[GFN1-xTB (tight binding)] rhombohedral SnGe5Si2 in R3m: density of states within about 0.2 eV of the Fermi level = 0.062 states/eV per atom
[DFT-PBE] orthorhombic TaNbRu5Pt in Pmm2, -3% biaxial strain in the (001) plane, other dimensions held: mean distance to the nearest neighbour = 2.681 Å, shortest distance from Ru to its first shell of neighbours = 2.681 Å, longest distance from Ru to its first shell of neighbours = 2.746 Å
[GW (G0W0@LDA)] fluorite ZrO2, at 12 GPa: computed smallest direct gap = 5.557 eV; vs observed: ZrO2 (monoclinic, P21/c) at ambient pressure: smallest direct gap 5.3 eV (electron energy loss spectroscopy)
[PET-OMAD-S (machine-learned potential)] tetragonal SnGeS2 in P4/mmm: volume = 21.4 Å³ per atom
[MACE-MPA-0 (machine-learned potential)] tetragonal Pb2HfTiO6 in P4/mmm (remark: without LO-TO splitting): highest zone-center phonon = 718 cm⁻¹
[DFT-PBE] ZnTe in F-43m, +3% biaxial strain in the (001) plane: computed band gap = 0.72 eV; vs observed: unstrained ZnTe (F-43m): band gap 2.3 eV (300 K)
[PET-OMat-S (machine-learned potential)] cubic Mo4GaTe8 in F-43m, +1% biaxial strain in the (001) plane: volume = 25.8 Å³ per atom
[MACE-MPA-0 (machine-learned potential)] monoclinic ZrSnO4 in Pc: formation energy = -2.63 eV per atom
[vdW-DF-cx] NbFe6Si6 in P6/mmm, on the lattice of NbFe6Ge6: magnetic moment = 0.60 μB per atom
[DFT-PBEsol] La8N4S3Se3 in Pm, -0.75% biaxial strain in the (001) plane: computed smallest direct gap = 1.460 eV
[DFT-PBEsol] CoF2 in P42/mnm, -1.5% biaxial strain in the (001) plane: largest spin moment on one atom = 2.558 μB, energy relative to the unstrained cell = 2.990 meV/atom, mean in-plane stress, positive in tension = -2.338 GPa; vs observed: unstrained CoF2 (rutile, P42/mnm): ordered moment 2.57 μB (powder, for Co, neutron diffraction)
[PET-OMAD-S (machine-learned potential)] wurtzite CdSe in P63mc, +1.6% biaxial strain in the (11-20) plane (remark: without LO-TO splitting): highest zone-center phonon = 177 cm⁻¹
[GFN1-xTB (tight binding)] AlB7N8 in Cmm2, -1.5% uniaxial strain along [100], other dimensions held (remark: doubtful): electron effective mass = 1.18 electron masses
[PBE+D3(BJ)] InS in C2/m: computed smallest direct gap = 1.428 eV; vs observed: InS (Pnnm): smallest direct gap 2.44 eV (single crystal, 300 K, optical measurements)
[RPBE] CsCl-type RbI in Pm-3m, -2% biaxial strain in the (001) plane (remark: without LO-TO splitting): highest zone-center phonon = 43 cm⁻¹; vs observed: RbI (Fm-3m): highest zone-centre phonon 76 cm⁻¹ (film, far-infrared transmission)
[PET-OMat-S (machine-learned potential)] orthorhombic In3Ga3PAs5 in Pmm2, +0.75% uniaxial strain along [001]: volume = 26.2 Å³ per atom
[DFT-r2SCAN] orthorhombic VNF in Cmmm (remark: not the ground state): density of states within about 0.2 eV of the Fermi level = 0.130 states/eV per atom, spin polarisation near the Fermi level = 100 %, largest spin moment on one atom = 1.190 μB
[DFT-PBE] rhombohedral Ti2CN in R-3m: volume = 9.9 Å³ per atom
[DFT-PBEsol] Mn2PtNi5 in P4/mmm: density of states within about 0.2 eV of the Fermi level = 1.027 states/eV per atom, spin polarisation near the Fermi level = 11.92 %, largest spin moment on one atom = 3.172 μB
[DFT-r2SCAN] orthorhombic Pb3ZrSn2O9 in Cmmm: formation energy = -1.97 eV per atom
[DFT-PBE] In2Ga2Al3Sb7 in I-4m2: formation energy = -0.16 eV per atom
[PBE+U] orthorhombic Ba4CuCrO6 in Cmcm: magnetic moment = 0.00 μB per atom
[r2SCAN+D3(BJ)] monoclinic BiTe2 in C2/m: volume = 35.1 Å³ per atom
[DFT-r2SCAN] Ba3MnTaO7 in Aea2: largest spin moment on one atom = 3.780 μB
[DFT-HSE06] FeSe in Cmme, at 4 GPa: magnetic moment = 0.00 μB per atom
[MACE-MPA-0 (machine-learned potential)] HfZr2Nb2N5 in R3m: volume = 11.6 Å³ per atom
[DFT (LDA)] monoclinic In2GeSiO7 in Cm (remark: doubtful): hole mass (harmonic mean over directions) = 2.371 m_e
[DFT-r2SCAN] orthorhombic Cd3ZnTe2Se2 in Amm2: lattice constant a = 4.395 Å, lattice constant b = 8.865 Å, lattice constant c = 12.45 Å, density = 5.587 g/cm³, mean distance to the nearest neighbour = 2.630 Å, shortest distance from Cd to its first shell of neighbours = 2.648 Å
[PET-OMat-S (machine-learned potential)] cubic Mg4MnN4 in P-43m: volume = 12.5 Å³ per atom
[DFT-PBE] orthorhombic FeMoAs2 in Pmn21, -4.5% biaxial strain in the (100) plane: volume = 14.9 Å³ per atom
[PET-OMat-S+D3(BJ) (machine-learned potential)] hexagonal La2O3 in P-3m1, -1.5% biaxial strain in the (0001) plane: lowest optical phonon at the zone centre (negative if imaginary) = 100.8 cm⁻¹
[WC] TaNbMo2C2 in P3m1: density of states within about 0.2 eV of the Fermi level = 0.358 states/eV per atom